First-principles data

We ran vdW-DF2 on Ba2CuTeO6 in C2/m (remark: it relaxed far from the starting structure) and found that its unit-cell edge length a is 10.975 Å, its unit-cell parameter b is 5.826 Å, its lattice parameter c is 10.379 Å and its ∠(a, c) is 105.15 °.
When B-type samaria is calculated with SCAN, the V/N is 15 Å^3/atom. Experimentally, Sm2O3 (C2/m) has a volume of 14.97 Å³/atom (diffraction).
We ran optB88-vdW on molybdenum pentafluoride in C2/m and found that its unit-cell edge length a is 9.493 Å, its unit-cell parameter b is 14.250 Å, its lattice parameter c is 5.043 Å and its ∠(a, c) is 97.76 °. In experiments on it, a = 9.65, b = 14.245, c = 5.31 Å (293 K, powder XRD, on the paper's own axes).
We ran HSEsol on pyrochlore yttrium dititanate in Fd-3m and found that its ΔHf is -3.6 eV/atom. In experiments on it, the formation enthalpy is -3870 kJ/mol, or -3.65 eV/atom (powder, 298.15 K, oxide melt solution calorimetry).